DFT results

NiPtCo$_{2}$Si$_{4}$ (space group Pm) (-1.5% biaxial strain in the (001) plane, other dimensions held) was studied in PBE, where its electronic density of states near the Fermi level (within about 0.2 eV) equals 0.299 states/eV per atom, its strain energy E$_{s}$ equals 7.816 meV per atom and its ⟨σ$_{∥}$⟩ (tension positive) equals -6.947 GPa.

In the lab, MnTe (P63/mmc) shows an ordered moment of 4.62 μB (for Mn, at 2 K, by neutron diffraction, on a single crystal). MnTe (space group P63/mmc) was studied in PBE (remark: doubtful: the result may owe much to the strain of another method's geometry), where its electronic density of states near the Fermi level (within about 0.2 eV) equals 0.361 states/eV per atom, its average band velocity magnitude at E$_{F}$ equals 3.215 10⁵ m/s and its maximum atom-resolved spin moment equals 3.739 Bohr magnetons.